Computed values

## Ti2ZrPb3O9 (space group Cmm2)
DFT-PBE results
remark: without LO-TO splitting
highest-frequency Γ mode without LO–TO splitting: 751 cm-1

## AlFe (space group Pm-3m)
vdW-DF-cx results
average volume per atom: 11.6 A^3/atom
experiment: volume = 12.32 Å³/atom (diffraction)

## BiLiK2Cl6 (space group P4/mmm)
PBEsol+D3(BJ) results
directionally averaged hole effective mass (harmonic mean): 0.218 m0

## TaScSb2Cl2 (space group P2/m), P = 2 GPa
DFT-PBE results
electronic density of states near the Fermi level (within about 0.2 eV): 0.491 states/eV per atom

## CuAgCl2 (space group P3m1), biaxially strained by +3.6% in the (0001) plane, cell otherwise fixed
DFT-PBE results
remark: without LO-TO splitting
highest-frequency Γ mode without LO–TO splitting: 213 cm-1

## RuCa2O4 (space group Cmce)
optB88-vdW results
electronic density of states near the Fermi level (within about 0.4 eV): 0.423 states/eV per atom
near-EF spin polarization: -16.51 %
maximum spin magnetic moment on a single atom: 0.979 Bohr magnetons
experiment: RuCa2O4 (S-Pbca (insulating)): ordered moment = 1.3 μB (for Ru, neutron powder diffraction)

## ordered AlAs0.2Sb0.8 (space group R3m), -1% (0001) biaxial strain
DFT-PBEsol results
E(ε) − E(0): 2.174 meV/atom
mean in-plane stress σ∥ (positive = tensile): -1.228 GPa

## B2NAs (space group R3m)
DFT-PBE results
average volume per atom: 9.9 A^3/atom